## famatinite-type Cu₃AsSe₄, point defect Ni(Cu) (site 2 of 2), substituted fraction x = 1/12
DFT (r2SCAN) results
unit cell dimension a: 5.543 Å
lattice parameter c: 11.10 Å
average of the 4 shortest interatomic distances from the doping site: 2.291 Å
change in average atomic volume: -0.414 %

## In₂AgAu₈ (space group No. 71)
DFT (r2SCAN) results
unit cell dimension a: 4.030 Å
lattice parameter b: 8.626 Å
lattice parameter c: 12.00 Å
ρ_calc: 15.23 g/cm^3
average nearest-neighbor distance: 2.832 Å
minimum nearest-neighbour distance: 2.810 Å

## 2H-TaS₂, point defect Zr(Ta), substituted fraction x = 1/8
r²SCAN+D3(BJ) results
unit cell dimension a: 3.350 Å
lattice parameter c: 12.11 Å
average of the 6 shortest interatomic distances from the doping site: 2.538 Å
change in average atomic volume: 1.912 %

## CaPtGe (space group Imm2), Al substituting for Pt, 1 in 8
DFT (r2SCAN) results
unit cell dimension a: 4.381 Å
lattice parameter b: 7.233 Å
lattice parameter c: 7.556 Å
average of the 3 shortest interatomic distances from the doping site: 2.585 Å
change in average atomic volume: 0.910 %

## Cd₂CaCs₂Te₄ (space group No. 2), point defect Ba(Cs), substituted fraction x = 1/8
DFT (r2SCAN) results
unit cell dimension a: 4.745 Å
lattice parameter b: 8.824 Å
lattice parameter c: 9.014 Å
average of the 10 shortest interatomic distances from the doping site: 3.929 Å
change in average atomic volume: -1.264 %

## Al₁₂V (space group No. 204), point defect Ga(Al), substituted fraction x = 1/24
DFT (r2SCAN) results
unit cell dimension a: 7.524 Å
average of the 11 shortest interatomic distances from the doping site: 2.810 Å
change in average atomic volume: -0.039 %

## ZnCu₂Y₃Mg₃ (space group No. 157), point defect Ni(Cu), substituted fraction x = 1/6
DFT (r2SCAN) results
unit cell dimension a: 7.481 Å
lattice parameter c: 4.009 Å
average of the 9 shortest interatomic distances from the doping site: 2.922 Å
change in average atomic volume: -0.696 %

## RuTi₂ (space group No. 139), point defect Ta(Ti), substituted fraction x = 1/18
DFT (r2SCAN) results
unit cell dimension a: 3.078 Å
lattice parameter c: 9.642 Å
average of the 14 shortest interatomic distances from the doping site: 2.900 Å
change in average atomic volume: 0.393 %

## La₄AsTe₃ (space group No. 166)
DFT (r2SCAN) results
unit cell dimension a: 4.507 Å
lattice parameter c: 45.13 Å
ρ_calc: 6.359 g/cm^3
average nearest-neighbor distance: 3.172 Å
minimum nearest-neighbour distance: 3.071 Å

## Zr₃Sc₅N₈ (space group No. 166)
DFT (r2SCAN) results
unit cell dimension a: 6.418 Å
lattice parameter c: 15.71 Å

## InAgGeS₄ (space group No. 82), point defect Zn(In), substituted fraction x = 1/5
DFT (r2SCAN) results
unit cell dimension a: 5.913 Å
lattice parameter c: 9.782 Å
average of the 4 shortest interatomic distances from the doping site: 2.334 Å
change in average atomic volume: -1.601 %

## orthorhombic BeSiN₂, point defect Ge(Be), substituted fraction x = 1/8
hybrid DFT (HSE06) results
unit cell dimension a: 5.033 Å
lattice parameter b: 5.752 Å
lattice parameter c: 4.746 Å
average of the 4 shortest interatomic distances from the doping site: 2.013 Å
change in average atomic volume: 3.693 %

## Li2FeBr4 (space group Cmmm), Ga substituting for Fe, 1 in 4
hybrid DFT (HSE06) results
unit cell dimension a: 7.835 Å
lattice parameter b: 10.99 Å
lattice parameter c: 3.865 Å
average of the 6 shortest interatomic distances from the doping site: 2.746 Å
change in average atomic volume: 0.835 %

## Ni₃Co₃GeSi₅ (space group No. 25)
DFT (r2SCAN) results
unit cell dimension a: 2.885 Å
lattice parameter b: 3.339 Å
lattice parameter c: 14.19 Å
ρ_calc: 6.875 g/cm^3
average nearest-neighbor distance: 2.329 Å
average nearest-neighbor distance around Co (CN = 6): 2.365 Å

## ZrTeS4 (space group Pmn21), P substituting for S (site 1 of 4), 1 in 16
rev-vdW-DF2 results
unit cell dimension a: 3.721 Å
lattice parameter b: 6.591 Å
lattice parameter c: 11.58 Å
average of the 3 shortest interatomic distances from the doping site: 2.660 Å
change in average atomic volume: -0.552 %

## Sn₂AuNi₃Sb (space group No. 1)
DFT (r2SCAN) results
unit cell dimension a: 4.041 Å
lattice parameter b: 5.264 Å
lattice parameter c: 6.333 Å
ρ_calc: 10.02 g/cm^3
average nearest-neighbor distance: 2.567 Å
average nearest-neighbor distance around Sb (CN = 5): 2.614 Å

## BaAl2O4 (space group P6322)
hybrid DFT (HSE06) results
unit cell dimension a: 5.208 Å
lattice parameter c: 8.885 Å
ρ_calc: 4.062 g/cm^3
average nearest-neighbor distance: 1.909 Å
average nearest-neighbor distance around Al (CN = 4): 1.748 Å
experimental value: a = 5.224, c = 8.795 Å; BaAl2O4 (P63): density = 3.99 g/cm³

## Ba4SeTe3 (space group Pmmm)
hybrid DFT (HSE06) results
unit cell dimension a: 4.900 Å
lattice parameter b: 6.959 Å
lattice parameter c: 9.836 Å

## BiInTl₂Br₆ (space group No. 146), point defect Cl(Br) (site 2 of 2), substituted fraction x = 1/18
DFT (r2SCAN) results
unit cell dimension a: 8.101 Å
lattice parameter c: 20.55 Å
average of the 4 shortest interatomic distances from the doping site: 3.086 Å
change in average atomic volume: -0.810 %

## Pb₂Ag₅O₆ (space group No. 162), point defect As(Pb), 25% As doping
DFT (r2SCAN) results
unit cell dimension a: 5.975 Å
lattice parameter c: 6.214 Å
average of the 6 shortest interatomic distances from the doping site: 1.868 Å
change in average atomic volume: -3.354 %

## BaRh2B2 (space group I4/mmm)
DFT (r2SCAN) results
unit cell dimension a: 3.911 Å
lattice parameter c: 11.43 Å
ρ_calc: 6.926 g/cm^3
average nearest-neighbor distance: 2.373 Å
minimum nearest-neighbour distance: 2.100 Å
experimental value: a = 3.915 Å

## WSi4C5 (space group R3m), P substituting for C (site 1 of 5), 6.67% P
DFT (r2SCAN) results
unit cell dimension a: 3.095 Å
lattice parameter c: 40.27 Å
average of the 4 shortest interatomic distances from the doping site: 2.287 Å
change in average atomic volume: 2.639 %

## Sr2AuGe3 (space group Fmmm), Zn substituting for Ge (site 2 of 2), 1 in 12
DFT (r2SCAN) results
unit cell dimension a: 8.657 Å
lattice parameter b: 9.209 Å
lattice parameter c: 15.07 Å
average of the 3 shortest interatomic distances from the doping site: 2.459 Å
change in average atomic volume: -0.041 %

## NiAs-type MgTe (space group P63/mmc)
hybrid DFT (HSE06) results
unit cell dimension a: 4.197 Å
lattice parameter c: 6.838 Å